GFN1-xTB (tight binding) predicts that Ge3Si13 (space group Cm, no. 8) (-1% uniaxial strain along [100]) has a cell volume per atom of 22.2 Å^3/atom.
Experiment gives NiO (Fm-3m) a volume of 9.11 Å³/atom (diffraction). SevenNet-l3i5 (machine-learned potential) predicts that NiO (space group R-3m) has a cell volume per atom of 9.4 Å^3/atom.
In the lab, TiAl2 (Cmmm) shows a volume of 16.09 Å³/atom (diffraction). PBEsol gives ZrGa2-type TiAl2 a cell volume per atom of 15.6 Å^3/atom.
SCAN predicts that Ti2IrPtSi4 (space group Pm, no. 6) (+3% biaxial strain in the (100) plane) has a cell volume per atom of 14.5 Å^3/atom.